First-principles data

crystal	space group	case	functional	remark	result	measured
orthorhombic Sr4Cu4Bi3Sb	Imm2, no. 44	-	GGA-PBEsol	-	cell volume per atom 26.3 A^3/atom	-
tetragonal Rh4CoNi4	I4/mmm, no. 139	-	PET-OMat-S (machine-learned potential)	-	cell volume per atom 12.4 A^3/atom	-
MgTaRuCo	F-43m	neutral Ru-on-Mg antisite, 32-atom cell, from the pure elements	TM	doubtful: it includes the strain energy of another functional's geometry	defect formation energy 1.52 eV	-
hexagonal Ta3NbC2N2 (11-20) surface	P-6m2, no. 187	4.5 Å film	HSE	-	calculated bandgap energy 0.00 eV	-
MgHgZn2SeS3	Cm	-	r²SCAN	-	K0 64 GPa	-
tetragonal VPtGa (1 1 0) surface	I4mm, no. 107	3.9 Å film	HSEsol	-	density of states N(E) averaged over approximately EF ± 0.2 eV 0.654 states/eV per atom	-
rhombohedral ordered InTe0.5S0.5	R3m, no. 160	atomically thin sheet, 1 layer	TASK	doubtful	CBM depth below vacuum 3.98 eV	-
D019 WCo3	-	Hf_{W}, 1 in 6	r²SCAN	-	density of states N(E) averaged over approximately EF ± 0.4 eV 0.589 states/eV per atom; electron spin polarization in an energy window around EF -10.59 %	-
δ′-NbN	P63/mmc	Ga substituting for Nb, 1 in 24	GGA-PBEsol	-	density of states N(E) averaged over approximately EF ± 0.4 eV 0.251 states/eV per atom	-
TiPdNiSn	F-43m	(110) surface, 6.6 Å film	r²SCAN+rVV10	-	density of states N(E) averaged over approximately EF ± 0.2 eV 0.886 states/eV per atom	-
post-perovskite MgGeO3	Cmcm	Pb substituting for Mg, 1 in 6	DFT-LDA	-	calculated maximum gap around the Fermi energy 1.362 eV; calculated energy separation between the highest filled and lowest empty states 1.362 eV	undoped MgGeO3 (Pbca): optical gap = 5.68 eV (polycrystal, 295 K, diffuse reflectance)
IrN2	P21/c	-	DD-RSH-CAM	-	calculated maximum gap around the Fermi energy 0.914 eV; calculated energy separation between the highest filled and lowest empty states 0.914 eV	-
tetragonal IrAl2O6	P42/mnm, no. 136	V_{O}^{0} (site 2 of 2), 36-atom cell	r²SCAN	-	density of states N(E) averaged over approximately EF ± 0.4 eV 0.432 states/eV per atom	-
monoclinic CrP2 (1 0 0) surface	C2/m, no. 12	14.1 Å film	r²SCAN+rVV10	doubtful: it includes the strain energy of another functional's geometry	surface formation energy 1.79 J/m²	-
triclinic Au4As4Se3S	P1, no. 1	-	rev-vdW-DF2	doubtful: the cell and its end members may not have kept one structure	energy of mixing ΔE_mix (reference states: AuAsS and AuAsSe, both in space group Pca21) -0.116 meV atom⁻¹	-
CdI2-type ZrTe2	-	Pd_{Zr}, 1 in 9	HSE	doubtful: it includes the strain energy of another functional's geometry	energy of substitution 2.91 eV	-
trigonal Hf5Si3	P-31m, no. 162	-	vdW-DF-cx	-	density of states N(E) averaged over approximately EF ± 0.4 eV 0.491 states/eV per atom	-
VPd5As	P4/mmm	P substituting for As, 1 in 4	HSE	doubtful: it includes the strain energy of another functional's geometry	energy of substitution -0.36 eV	-
Cd4Zn3S5Te2	R3m	neutral S vacancy (site 1 of 5), 42-atom cell, from the pure elements	SOGGA	doubtful: it includes the strain energy of another functional's geometry	defect formation energy 2.75 eV	-
tetragonal CaRhP (1 1 0) surface	I41md, no. 109	10.2 Å film	GGA-PBEsol	-	surface formation energy 1.19 J/m²	-
monoclinic In3Au2Sb2P3	Cm, no. 8	-	PBEsol+D3(BJ)	doubtful: it includes the strain energy of another functional's geometry	energy of mixing ΔE_mix (reference states: In3Au2Sb5 and In3Au2P5, both in space group C2/m) 6.324 meV atom⁻¹	-
NaNiO2	P21/c	(010) surface, 4.5 Å film	PBEsol+U+SOC	doubtful: it includes the strain energy of another functional's geometry	surface formation energy 1.16 J/m²	-
hexagonal Hf4C2AsTe (11-20) surface	P-6m2, no. 187	8.6 Å film	r²SCAN	-	average nearest-neighbor distance 2.362 Å; slab thickness between the outermost nuclei 8.290 Å; shortest interatomic distance 2.166 Å	-
tetragonal YbRu2Si2	I4/mmm, no. 139	-	r²SCAN+rVV10	4f levels left out	calculated bandgap energy 0.00 eV	-